Task: estimate the GGA-PBE result for Fe-site Cd (Cd_Fe) (site 1 of 2) in Bi1 Fe2 La1 O6 (R3, #146) (substituted fraction x = 1/6).
Answer: net magnetic moment of the simulation cell (spin only) 3.997 μ_B and maximum spin magnetic moment on a single atom 3.758 μ_B

Q: What does PET-OMat-S (machine-learned potential) give for Ge3 Pb1 Si2 Sn6 (C2, #5)?
A: The average volume per atom is 30.8 Å³/atom.

Q: What does GFN1-xTB (tight binding) give for B-site Be (Be_B) (3-fold site) in As1 B3 N2 (Cm, #8) (substituted fraction x = 1/18)?
A: The calculated largest energy gap near the Fermi level is 0.994 eV and the calculated HOMO-LUMO energy gap ΔE_HL is 0.000 eV.

Task: estimate the LDA result for SnGe3S2Se2 (Pm).
Answer: hole effective mass (harmonic mean over directions) 0.552 m_e

Q: What does r²SCAN give for hcp Sr?
A: The unit cell dimension a is 4.287 Å, the unit cell dimension c is 7.168 Å, the theoretical density is 2.551 g/cc, the average distance from each atom to its closest neighbor is 4.287 Å and the shortest interatomic distance d_min is 4.287 Å.
Experimentally, Sr (P63/mmc) has a = 4.32, c = 7.06 Å (β (hcp), high-temperature phase) and a density of 2.55 g/cm³ (hcp, 521 K, X-ray).

Q: What does GGA-PBEsol give for wurtzite CdO?
A: The average volume per atom is 16.0 Å³/atom.
Experimentally, CdO (Fm-3m) has a volume of 12.94 Å³/atom (diffraction).

Task: estimate the PBE+D3 result for a neutral H interstitial in NaH (I4/mmm) (under +0.5% of biaxial strain in the (001) plane, 32-atom cell).
Answer: net magnetic moment of the simulation cell (spin only) 1 μ_B and maximum spin magnetic moment on a single atom 0.094 μ_B

Q: What does GGA-PBEsol give for sphalerite-type CdTe?
A: The bulk modulus B_0 is 41 GPa.
In experiments on it, the bulk modulus is 42.4 GPa (cubic, 298 K).